At the DFT (PBEsol) level, orthorhombic TaCoAl in Imma, No. 74 shows an atomic volume of 13.5 Å³/atom.

At the HSE06 hybrid DFT level, tetragonal ScYPt₂ in P4/mmm, No. 123 shows a calculated E_gap of 0.00 eV.

According to DFT-LDA, hexagonal TiN (titanium mononitride) in P6₃/mmc, No. 194 (starting prototype: NiAs) has a calculated E_gap of 0.00 eV. When TiN (rock-salt (B1), Fm-3m) is measured, the band gap is 0 eV (a metal, no gap).

According to HISS+SOC, rhombohedral In₂Al₅As₅Sb₂ in R3m, No. 160 has a calculated lowest direct band-gap energy E_dir of 1.325 eV.

According to HSE06 hybrid DFT, trigonal In₄P₂BiSb in P3m1, No. 156 has a stiffness matrix element C44 of 19.62 GPa, a Hill-averaged Poisson ratio of 0.300, an isotropic aggregate VP of 3.761 km/s, a polycrystalline transverse sound velocity of 2.011 km/s and a θD from elastic constants of 213.2 K.

According to rMS-RPBEl, cubic ScAgCuSi in F-43m, No. 216 (in the unit cell of ScAgCuAl) has a calculated E_gap of 0.00 eV.

According to PBEsol+D3, chalcopyrite CuBS₂ (+4.5% axial strain in the [001] direction) has a calculated lowest direct band-gap energy E_dir of 2.033 eV. In the lab, unstrained CuBS2 (I-42d) shows a band gap of 3.61 eV (powder, UV-Vis diffuse reflectance).

According to PET-OMat-S (machine-learned potential), rhombohedral Zr₂Co₃Al in R-3m, No. 166 has an atomic volume of 14.4 Å³/atom.

According to DFT (PBEsol), monoclinic Ga₂Te₃ (digallium tritelluride) in Cm, No. 8 has an atomic volume of 30.7 Å³/atom.

At the r2SCAN meta-GGA level, LaRu2SiAs in I4mm (-0.5% biaxial strain in the (001) plane) (remark: without LO-TO splitting) shows an ω_max(Γ) of 378 cm-1.

According to r2SCAN meta-GGA, Lu2Si2O7 in C2/m has a smallest first-neighbour distance of silicon of 1.622 Å and a longest center-to-vertex distance in the Si coordination polyhedron of 1.633 Å.

At the DFT (PBEsol) level, trigonal Hf₃VAl₂C₂ in P3m1, No. 156 shows an arithmetic mean of the Voigt and Reuss shear moduli of 106.1 GPa, a VRH-averaged elastic modulus E of 255.6 GPa, a stiffness matrix element C11 of 276.4 GPa, a stiffness matrix element C12 of 57.39 GPa, a stiffness matrix element C13 of 92.36 GPa and a stiffness matrix element C33 of 262.0 GPa.

At the r2SCAN meta-GGA level, W2IrRh in Cmmm shows a λ of 0.354 and an electron mean free path at 300 K of 12.69 nm.

At the SevenNet-l3i5 (machine-learned potential) level, orthorhombic AgGaSTe in I2₁2₁2₁, No. 24 shows a θD from elastic constants of 174.1 K.

According to r²SCAN+D3(BJ), tetragonal YGe₂TaO₈ in I-4m2, No. 119 has an electron band mass of 1.76 m_0.

According to HSE06 hybrid DFT, Ga2NAs in P3m1 has an atomic volume of 16.7 Å³/atom.